Computed values

RbPSe6 (space group Pca21, no. 29)
functional: revPBE
remark: it relaxed far from the starting structure
volume: 44.6 Å³ per atom
lab value: volume 28.92 Å³/atom (293 K, diffraction)

FeOCl (space group Pmmn)
functional: vdW-DF2
volume: 17.3 Å³ per atom
lab value: volume 16.47 Å³/atom (diffraction)

CrOCl (space group Pmmn)
functional: HSE06+D3
volume: 15.6 Å³ per atom

wurtzite AgI
functional: HSEsol
volume: 34.2 Å³ per atom
lab value: volume 34.03 Å³/atom (diffraction)

RhGa3 (space group P42/mnm, no. 136)
functional: r²SCANh
volume: 17.1 Å³ per atom
lab value: RhGa3 (Cmc21): volume 15.56 Å³/atom (diffraction)

KOH (space group P21/c, no. 14)
functional: vdW-DF3-opt2
volume: 13.4 Å³ per atom
lab value: volume 14.04 Å³/atom (diffraction)

Tb3Fe5O12 (space group Ia-3d, no. 230)
functional: r²SCAN+U
volume: 12.0 Å³ per atom
lab value: volume 12.02 Å³/atom (diffraction)

alpha-PdSn2
functional: HSE06
volume: 21.7 Å³ per atom
lab value: volume 21.37 Å³/atom (diffraction)